{"compound": "ZrSiO4", "space_group": "I41/amd", "system": "+4.5% biaxial strain in the (110) plane, other dimensions held", "experiment": "unstrained ZrSiO4 (zircon, tetragonal, I41/amd): highest zone-centre phonon = 1008 cm⁻¹ (Raman spectroscopy)", "method": "r²SCAN+D3(BJ)", "remark": "without LO-TO splitting", "highest optical phonon frequency at Γ [cm^-1]": 896}
{"compound": "WTiRh6", "space_group": "P-6m2", "method": "MACE-MPA-0 (machine-learned potential)", "remark": "without LO-TO splitting", "highest optical phonon frequency at Γ [cm^-1]": 241}
{"compound": "Zn3Te2Se", "space_group": "Immm", "method": "r2SCAN meta-GGA", "remark": "without LO-TO splitting", "highest optical phonon frequency at Γ [cm^-1]": 141}
{"compound": "Ca2CuNiIn4", "space_group": "Amm2", "method": "r2SCAN meta-GGA", "remark": "without LO-TO splitting", "highest optical phonon frequency at Γ [cm^-1]": 190}
{"compound": "ordered Ga0.8Al0.2Sb", "space_group": "Imm2", "method": "PET-OMAD-S (machine-learned potential)", "remark": "without LO-TO splitting", "highest optical phonon frequency at Γ [cm^-1]": 314}
{"compound": "YCuMnGe2", "space_group": "I-4m2", "system": "-1.5% uniaxial strain parallel to [110]", "method": "MACE-MPA-0 (machine-learned potential)", "remark": "without LO-TO splitting", "highest optical phonon frequency at Γ [cm^-1]": 226}
{"compound": "ordered In0.5Ga0.5As0.25Sb0.75", "space_group": "P-4m2", "method": "DFT (PBEsol)", "remark": "without LO-TO splitting", "highest optical phonon frequency at Γ [cm^-1]": 216}
{"compound": "IrAgCu2", "space_group": "P4/mmm", "system": "at 2.5 GPa", "method": "HSE06 hybrid DFT", "remark": "without LO-TO splitting", "highest optical phonon frequency at Γ [cm^-1]": 223}